| Crystal | Symmetry | System | Theory | Remark | Result | expt. |
|---|---|---|---|---|---|---|
| WAsO₄ | C2/m | - | r2SCAN+rVV10 | - | E_f -1.74 eV/atom | - |
| V₂SiO₄ | Fddd | - | DFT (r2SCAN) | - | mass per unit volume 4.31 g/cm³; energy relative to the most stable decomposition products 173 meV/atom; cohesive energy 6.07 eV/atom | - |
| Cu₂Zn₂MnSnO₆ | Pm | start: HSE06 | spin-polarised G0W0@HSE06 (with r2SCAN+U's spin-orbit coupling added) | - | SOC-corrected G₀W₀ bandgap (HSE06 starting point) 2.06 eV; splitting between majority- and minority-spin CBMs (HSE06-based G0W0, SOC included) 0.00 eV; separation between the CBM and the lowest empty d state in spin-orbit-corrected one-shot GW starting from HSE06 4.21 eV | - |
| Na₃Cu₃O₄ | C2/m | - | r2SCAN+U | - | mass per unit volume 4.51 g/cm³; energy relative to the most stable decomposition products 45 meV/atom | - |
| CuIrO₃ | P2₁ | - | DFT (r2SCAN) | - | mass per unit volume 9.75 g/cm³; energy relative to the most stable decomposition products 41 meV/atom; cohesive energy 4.74 eV/atom; density of states at the Fermi level 0.30 per eV per atom | - |
| LiBeTiF₇ | R3 | - | r2SCAN+U | - | volume per atom 15.2 Å3/atom | - |
| h-ScN | P63/mmc | - | DFT (r2SCAN) | - | mass per unit volume 3.66 g/cm³; cohesive energy 6.47 eV/atom | ScN (B1, Fm-3m): density = 4.21 g/cm³; ScN (rock-salt, Fm-3m): cohesive energy = 6.7 eV per atom |
| HgGa₂S₂ | P3̄m1 | - | r2SCAN+rVV10 | - | theoretical band gap 0.00 eV | - |
| MnPdGe | Pnma | - | DFT (r2SCAN) | the magnetic order is undecided | largest atomic magnetic moment 3.95 μ_B; μ_0M_s 0.00 T; absolute DOS spin polarization at EF 0.00 %; FM stabilisation energy against the most favourable competing order -2.6 meV per magnetic atom | MnPdGe (P-62m): saturation moment per atom = 1.167 μB (powder, 6 K, saturation magnetization) |
| VOF (vanadium(III) oxyfluoride) | P1 | - | hybrid DFT (HSE06) | - | net spin moment 0.00 μB/atom | - |
| Zn₇Fe₂₂O₄₀ | P1 | - | r2SCAN+U | - | Young's modulus E 189 GPa | - |
| ScIBr | R3m | - | r2SCAN+rVV10 | the magnetic order is undecided | largest atomic magnetic moment 0.55 μ_B; μ_0M_s 0.13 T; FM stabilisation energy against the most favourable competing order 0.0 meV per magnetic atom | - |
| AuRuF7 | P212121 | - | r2SCAN+rVV10 | - | net spin moment 0.00 μB/atom | - |
| AgFe₄F₁₄ | P2₁/c | - | r2SCAN+U | - | net spin moment 0.00 μB/atom | - |
| LuRu₂Sn (311) | Fm3̄m | - | DFT (r2SCAN) | - | specific surface energy 1.77 J m⁻² | - |
| La₃Cr₂N₆ | I4/mmm | - | DFT (r2SCAN) | - | mass per unit volume 6.77 g/cm³; energy relative to the most stable decomposition products 111 meV/atom; cohesive energy 5.51 eV/atom; density of states at the Fermi level 0.37 per eV per atom | - |
| Ga2Te3 | Imm2 | - | hybrid DFT (HSE06) | - | theoretical lowest direct bandgap 1.15 eV | - |
| Be₂SiO₄ (beryllium silicate) | Pnma | NM calculation | DFT (r2SCAN) | - | mass per unit volume 2.99 g/cm³; cohesive energy 6.29 eV/atom | Be2SiO4 (phenazite, R-3): density = 3 g/cm³ (298 K) |
| Zn3Be2O5 | P21/c | - | DFT (r2SCAN) | - | E_f -2.11 eV/atom | - |
| VO₂ (vanadium dioxide) | I4₁/amd | - | r2SCAN+U | - | E(lowest collinear) − E(spin spiral) 0.0 meV per magnetic atom; turn angle per unit length of the magnetic spiral 0 ° per nm; departure from collinearity between the closest mutually rotated neighbouring moments in the spiral 0.00 deg; proportion of the spin-twist energy penalty cancelled by competing interactions 60 % | - |
| CaTa2Ni4 | I4/mmm | - | DFT (r2SCAN) | the magnetic order is undecided | net spin moment 0.05 μB/atom | - |
| MnB₄O₇ (manganese tetraborate) | Pmn2₁ | - | r2SCAN+U | - | largest atomic magnetic moment 4.21 μ_B; μ_0M_s 0.00 T; FM stabilisation energy against the most favourable competing order -1 meV per magnetic atom | - |
| Ag₃ScZrTe₅ | Pnma | - | r2SCAN+rVV10 | - | mass per unit volume 6.97 g/cm³; cohesive energy 3.89 eV/atom | - |
| Zr4C3N | R-3m | - | DFT (r2SCAN) | - | volume per atom 12.8 Å3/atom | - |